| Crystal | Symmetry | Case | Method | Remark | Calculated band gap [eV] | measured |
|---|---|---|---|---|---|---|
| Cu₂Pt | R32 | - | DFT (PBEsol) | - | 0.00 | - |
| SnBiSbS₄ | - | freestanding sheet | DFT (PBEsol) | - | 0.61 | - |
| WTiMoS6 | - | sheet, -0.5% uniaxial strain in its plane, at right angles to a shortest lattice vector | GFN1-xTB (tight binding) | doubtful: the gap is so narrow that the bands may be crossed or inverted | 0.12 | - |
| SnSi₃ | R3m | - | HSEsol | doubtful: the step to a band edge, which was taken from another method's bands, may not hold here | 0.59 | - |
| MgCd2ZnS4 | Cm | - | DFT (PBEsol) | - | 1.59 | - |
| willemite-II Si3N4 | I-43d | at 15 GPa | HSE06@PBE | - | 5.65 | Si3N4 (amorphous) at ambient pressure: band gap 5.0 eV (298 K) |
| Ti3MoIrCu5 | Amm2 | at 8 GPa | vdW-DF-C09 | - | 0.00 | - |
| Li₈IrO₆ | P6₃cm | - | r2SCAN meta-GGA | - | 0.00 | - |
| RuNi₂Ge₆ | P3̄m1 | using the RuNi₂Si₆ cell parameters | LAK | - | 0.00 | - |
| SnSi₂ | Cm | - | DFT (PBE) | - | 0.30 | - |
| rock salt boron nitride | - | - | HSEsol | - | 2.22 | BN (hexagonal, P63/mmc): band gap 6.4 eV (approximate) |
| Ni₂Pd | P6̄m2 | - | r2SCAN meta-GGA | - | 0.00 | - |
| Ge₃SSeTe | P3m1 | -1.5% equibiaxial strain in (112̄0) | HSE06@PBE | doubtful: the k-points may have missed a band edge, or a crossing of bands | 0.57 | - |
| Mg₃ZnO₄ | Pm3̄m | - | HSE06 hybrid DFT | - | 4.18 | - |
| quartz (silica) | P3₂21 | - | TPSS | - | 6.01 | band gap 9.0 eV (quartz, approximate) |
| strontium titanate (SrTiO₃) | Imma | -1.6% equibiaxial strain in (001) | PW91 | - | 1.95 | unstrained SrTiO3 (perovskite): band gap 3.2 eV (approximate value) |
| sodium telluride (Na₂Te) | Fm3̄m | +2.4% strain along [111], no Poisson relaxation | GW (G0W0@PBE) | - | 3.26 | - |
| hafnium trisulfide (HfS₃) | P2₁/m | -2% uniaxial strain parallel to [001] | HSE06@PBE | - | 2.00 | unstrained HfS3 (P21/m): band gap 1.95 eV |
| alpha-magnesium sulfate | - | sheared by +1.8% between the [010] and [100] axes | HSE06@PBE | - | 7.49 | - |
| ScTaAs₂I₂ | Pm | pressurized to 1 GPa | r2SCAN meta-GGA | - | 0.57 | - |
| HfTaTiN₃ | Imm2 | - | DFT (PBE) | - | 0.00 | - |
| GeSnO4 | P-4m2 | - | r2SCAN meta-GGA | - | 1.11 | - |
| MgZn₃O₄ | P3m1 | +2% uniaxial strain parallel to [0001] | WC | - | 1.04 | MgZn3O4 (alloy, P63mc): band gap 3.83 eV (film, optical absorption) |
| TiW₃C₂ | P6₃/mmc | using the HfW₃C₂ cell parameters | BLYP | - | 0.00 | - |